{"formula": "WMoSe2Te2", "sg": "P-6m2", "xc": "GLLB-SC", "theoretical Eg [eV]": 1.0}
{"formula": "beta-Ga2O3", "sg": "C2/m", "xc": "r2SCAN", "theoretical Eg [eV]": 2.6, "measured": "band gap = 4.9 eV (bulk)"}
{"formula": "tetragonal indium gallium phosphide InGaP2", "sg": "P4/mmm", "xc": "PBE", "theoretical Eg [eV]": 0.0, "measured": "InGaP2 (alloy, F-43m): band gap = 1.9 eV (295 K)"}
{"formula": "monoclinic Pb5Ge3O8", "sg": "Cm", "case": "(010) in-plane biaxial strain of -1%", "xc": "HSE06@PBE", "theoretical Eg [eV]": 1.7}
{"formula": "rhombohedral indium gallium antimonide InGa4Sb5", "sg": "R3m", "case": "(0001) in-plane biaxial strain of +1%", "xc": "vdW-DF2", "theoretical Eg [eV]": 0.0}
{"formula": "rhombohedral barium lanthanum tantalum oxide Ba2LaTaO6", "sg": "R-3", "case": "(0001) in-plane biaxial strain of +3%", "xc": "HSE06@PBE", "theoretical Eg [eV]": 5.0}
{"formula": "wurtzite SiGe", "sg": "P63mc", "xc": "HSE06", "theoretical Eg [eV]": 1.0, "measured": "Si0.5Ge0.5 (alloy, amorphous): optical gap = 1.43 eV (film, hydrogenated a-Si,Ge:H, about 50 at.% Ge, magnetron sputtered, Tauc plot)"}
{"formula": "CsLiCrO4", "sg": "F-43m", "case": "+3% biaxial strain in the (111) plane", "xc": "PBEsol", "theoretical Eg [eV]": 2.7}